gallium nitride (GaN)
functional: HSE06
calculated electronic band gap: 2.98 eV
measured: band gap 3.44 eV (2H, direct)

alpha-Si3N4 (P31c), +0.5% biaxial strain in the (11-20) plane
functional: HSE06+D4
calculated electronic band gap: 6.12 eV
measured: unstrained Si3N4 (P31c): optical gap 5.6 eV (powder, diffuse reflectance edge)

Na2Mg2CS (P4mm)
functional: LDA
calculated electronic band gap: 0.73 eV

YScSn (I4/mmm)
functional: PBE
calculated electronic band gap: 0.00 eV

Ag3PO3 (R3c), with the lattice vectors of Ag3AsO3
functional: mBJ
calculated electronic band gap: 2.26 eV

intermetallic NbRu2 (P6_422), at 4.5 gigapascals
functional: PBEsol
calculated electronic band gap: 0.00 eV

ScMg2Se3F (P-6m2), (0001) plane strained biaxially by +3%, remaining dimensions unchanged
functional: HSE06
calculated electronic band gap: 2.61 eV

AlBN2 (Pmmn), at 4 gigapascals
functional: PBE0@PBE
calculated electronic band gap: 5.30 eV

Ga4Te3Se (P3m1)
functional: HSE06@PBE
remark: doubtful: the step to a band edge, which was taken from another method's bands, may not hold here
calculated electronic band gap: 0.70 eV

HfZrN2 (C2/m), -3.6% uniaxial strain along [010]
functional: LDA
calculated electronic band gap: 0.00 eV

indium aluminum oxide (In3AlO6) (R3), +5.4% shear, axes [1-100] and [0001]
functional: PBE0@PBE
calculated electronic band gap: 3.74 eV

Sb2Te3 (R-3m), at 1 gigapascals
functional: PBE+D3(BJ)
calculated electronic band gap: 0.00 eV
measured: Sb2Te3 (rhombohedral tetradymite-type, R-3m) at ambient pressure: band gap 0.26 eV (4.2 K, tunnelling spectroscopy)

α-alane (AlH3), uniaxial strain ε = +2% along [0001]
functional: HSE06@PBE
calculated electronic band gap: 3.06 eV
measured: unstrained AlH3 (R-3c): optical gap 3.72 eV (powder, UV-vis diffuse reflectance absorption edge)

WMoS2Te2 (P-6m2)
functional: HSE06
calculated electronic band gap: 0.24 eV

tungsten molybdenum selenide (W3MoSe8) (Pmm2), (010) in-plane biaxial strain of +3%
functional: GFN1-xTB (tight binding)
calculated electronic band gap: 0.90 eV

barium vanadium selenide (BaVSe3) (P6_3/mmc), AFM, alternating (0001) planes
functional: LDA
calculated electronic band gap: 0.00 eV